ZnAl2O4 spinel, Se_Zn, 1/4 substitution
functional: HSE06
cell parameter a: 8.180 Å
mean dopant–neighbour distance over the 4 closest atoms: 2.144 Å
ΔV/V (per-atom volumes): 3.732 %

SrRu2BGe2 in P4/mmm
functional: r2SCAN
cell parameter a: 4.179 Å
unit-cell edge length c: 5.679 Å

Ti2ZnN in P63/mmc, Cr substituting for Zn, 1 in 8
functional: r2SCAN
cell parameter a: 2.991 Å
unit-cell edge length c: 13.44 Å
mean dopant–neighbour distance over the 12 closest atoms: 2.906 Å
ΔV/V (per-atom volumes): 0.102 %

RbHgTlCl6 in P312, No. 149
functional: PBEsol
cell parameter a: 6.823 Å
unit-cell edge length c: 7.189 Å
ρ_calc: 4.028 g/cm^3
average distance from each atom to its closest neighbor: 2.685 Å
shortest interatomic distance: 2.603 Å

SnGe4 in C2/m, Sb substituting for Sn, 1 in 6
functional: r2SCAN
cell parameter a: 7.183 Å
cell parameter along the b axis: 4.140 Å
unit-cell edge length c: 17.28 Å
mean dopant–neighbour distance over the 4 closest atoms: 2.740 Å
ΔV/V (per-atom volumes): 0.760 %

Ti2Se3 in R-3, No. 148
functional: r2SCAN
cell parameter a: 6.263 Å
unit-cell edge length c: 17.98 Å

L12 VCo3, Ir_Co, 1/24 substitution
functional: r2SCAN
cell parameter a: 3.494 Å
mean dopant–neighbour distance over the 12 closest atoms: 2.515 Å
ΔV/V (per-atom volumes): 1.551 %

ScNiGa4 in P21/m, No. 11, In_Ga (2-fold site), 1/16 substitution
functional: r2SCAN
cell parameter a: 3.980 Å
cell parameter along the b axis: 6.578 Å
unit-cell edge length c: 7.631 Å
average distance from the impurity site to its closest neighbour: 2.495 Å
ΔV/V (per-atom volumes): 1.966 %

W2SeTe3, Cl_Te (site 1 of 3) in a sheet, 1/18 substitution
functional: r2SCAN
cell parameter a: 3.491 Å
cell parameter along the b axis: 6.057 Å
thickness t measured between outermost atomic centres: 3.681 Å
mean dopant–neighbour distance over the 3 closest atoms: 2.507 Å
ΔA_atom/A_atom: -0.062 %

GdVO4 in I41/amd, Sr substituting for Gd, 1 in 6
functional: PBEsol
cell parameter a: 7.229 Å
unit-cell edge length c: 6.334 Å
mean dopant–neighbour distance over the 8 closest atoms: 2.491 Å
ΔV/V (per-atom volumes): 1.847 %

Mg2BiVO6 in Cmcm
functional: r2SCAN
cell parameter a: 7.909 Å
cell parameter along the b axis: 12.31 Å
unit-cell edge length c: 5.447 Å

η-AuSn4 in Ccce
functional: r2SCAN
cell parameter a: 6.588 Å
cell parameter along the b axis: 11.91 Å
unit-cell edge length c: 6.487 Å
ρ_calc: 8.764 g/cm^3
average distance from each atom to its closest neighbor: 2.893 Å
shortest interatomic distance: 2.893 Å
observed: a = 6.516 Å (298 K, Bond X-ray diffractometry, on the paper's own axes); AuSn4 (Aea2): density 8.931 g/cm³ (297.8 K, specific gravity of alloy at this composition)